Computed values

We ran EAM (force field) on Fe2Ni3 [C2/m] and found that its bulk modulus is 186 GPa.
When ordered In0.25Ga0.75Se0.5S0.5 [#156] is calculated with MACE-MPA-0+D3(BJ) (machine-learned potential), the bulk modulus is 36 GPa.
We ran SevenNet-0 (machine-learned potential) on Ba2CoCuO6 [#164] and found that its bulk modulus is 69 GPa.
We ran DFT-LDA on Ge7C [P-43m] and found that its bulk modulus is 89 GPa.
When TaW6 [#12] is calculated with PET-MAD-S 1.6 (machine-learned potential), the bulk modulus is 220 GPa.
We ran SevenNet-l3i5 (machine-learned potential) on Hf2Ti2VN5 [#44] and found that its bulk modulus is 262 GPa.
When GaP is calculated with DFT-LDA, the bulk modulus is 90 GPa. As measured, it has a bulk modulus of 88.2 GPa (300 K, from measured elastic constants).
We ran DFT (PBEsol) on TiWGe2Si2 [F222] and found that its bulk modulus is 169 GPa.